Calculated properties

Ga4NP2As [I-42m] by MS0 => calculated bandgap 1.05 eV
Au1 Sb1 Sr2 [Fm-3m, #225] by HSE06 hybrid DFT => calculated bandgap 0.89 eV
Bi1 Cl6 Ga1 [P312, #149] by HSE06+D3 => calculated bandgap 4.56 eV
Cd1 Ni4 Sc1 [F-43m, #216], under uniaxial strain of +2% in the [001] direction, other dimensions fixed by HSE06 hybrid DFT => calculated bandgap 0.00 eV
Ge1 O4 Zr1 [Cmmm, #65], (010) biaxial strain, ε = +0.8% by HSE06 hybrid DFT => calculated bandgap 3.02 eV
stannite Cu2CdSiTe4 [I-42m, #121], (001) plane strained biaxially by +1.5%, remaining dimensions unchanged by r2SCAN meta-GGA => calculated bandgap 0.60 eV
Ag2 Co3 Sn1 [C2/m, #12] by PBEsol+DMFT => calculated bandgap 0.00 eV
SrIn2O4 [Pnma], -1.2% uniaxial strain along [001] by HSE06 hybrid DFT => calculated bandgap 3.50 eV; vs experiment: unstrained SrIn2O4 (tunnel structure, Pnma): band gap = 3.6 eV
Cd1 Pb6 S1 Te6 [R3m, #160], (0001) biaxial strain, ε = +0.75% by HSE06 hybrid DFT => calculated bandgap 1.02 eV
Pb3SnO [Pm-3m], on the lattice of Ca3SnO by HSE06 hybrid DFT => calculated bandgap 0.00 eV
Al3 Cu2 Ga1 [P-4m2, #115] by vdW-DF2 => calculated bandgap 0.00 eV
Al1 Be1 Se4 Tl1 [I-4, #82] by HSE06 hybrid DFT => calculated bandgap 1.64 eV
Na2TlPSe4 [I-42m] by DD-r²SCANH => calculated bandgap 3.25 eV
Ba2 S4 Si1 [P21/m, #11] by HSE12+SOC => calculated bandgap 4.47 eV
Ni1 Pt1 Sn2 [P-3m1, #164] by HSEsol => calculated bandgap 0.00 eV
B2 In3 N1 P4 [R3m, #160] by HSE06 hybrid DFT => calculated bandgap 0.00 eV
Mo1 S4 W1 [Amm2, #38] by LDA (VWN) => calculated bandgap 0.94 eV; vs experiment: Mo1 S4 W1 (alloy, P63/mmc): band gap = 1.4 eV (photoluminescence at ambient conditions)
Cs1 Li1 O2 Zn1 [I-4m2, #119] by DD-r²SCANH+SOC => calculated bandgap 5.53 eV
hcp Ru [P63/mmc], +3% uniaxial strain along [11-20] by DFT (PBEsol) => calculated bandgap 0.00 eV; vs experiment: unstrained Ru (P63/mmc): band gap = 0 eV (a metal, no gap)
Ba2 Nb1 O6 Zr1 [Fm-3m, #225], at a pressure of 2 GPa by HSE06 hybrid DFT => calculated bandgap 0.00 eV
Cd1 Hg2 S1 Te2 [Cm, #8], at the lattice parameters of Hg2ZnSTe2 by DFT-LDA => calculated bandgap 0.00 eV
Ge1 Pb4 Sn3 [P-43m, #215] by DFT (PBEsol) => calculated bandgap 0.00 eV
RbCdSbCl6 [P312] by OFR2 => calculated bandgap 3.48 eV
fluorite-type PtAl2 [Fm-3m], +2.4% uniaxial strain along [111], other dimensions held by rVV10+SOC => calculated bandgap 0.00 eV; vs experiment: unstrained PtAl2 (Fm-3m): band gap = 0 eV (a metal, no gap)